Computed values

formula & symmetry & case & measured & functional & result \\
\hline
O₄Po₃Te₂ & R3̄m & - & - & r2SCAN+rVV10 & heat of formation -0.7 eV atom⁻¹ \\
FeCrBr4 & Pc & element: Cr & - & r2SCAN+U+V (U and V by linear response) & highest r2SCAN+U+V on-site magnetic moment 3.67 μ_B \\
ordered Rb₁.₅Li₀.₅O & P4₂/mnm & - & - & DFT (r2SCAN) & atomic volume 23 A^3/atom \\
KPo & P63/mmc & - & - & r2SCAN+rVV10 & heat of formation -0.8 eV atom⁻¹ \\
Mn₃Mo₃O₈ & R3m & - & - & DFT (r2SCAN) & density 6.01 g/cm^3; energy relative to the most stable decomposition products 17 meV per atom; cohesion energy 5.49 eV atom⁻¹ \\
NbVO4 & I41md & - & - & DFT (r2SCAN) & atomic volume 11 A^3/atom \\
GeLi₂Mg & F4̄3m & - & - & hybrid DFT (HSE06) & calculated band gap 0.3 eV \\
C₂WZr & R3̄m & - & - & DFT (r2SCAN) & density 10.81 g/cm^3; energy relative to the most stable decomposition products 115 meV per atom; cohesion energy 7.70 eV atom⁻¹; Fermi-level density of states 0.27 per eV per atom \\
AuBaCl₂F₃Sr & Cmme & - & - & DFT (r2SCAN) & heat of formation -3.0 eV atom⁻¹ \\
sodium lutetium sulfide (NaLuS₂) & R3̄m & - & - & hybrid DFT (HSE06) & calculated lowest direct bandgap 4.34 eV \\
gold(I) chloride (AuCl) & I4₁/amd & - & formation enthalpy = -35 kJ/mol (298 K, thermochemical tables) & rev-vdW-DF2 & heat of formation -0.3 eV atom⁻¹ \\
BrCuSe₂ & P2₁/c & - & - & r2SCAN+D4 & atomic volume 25 A^3/atom \\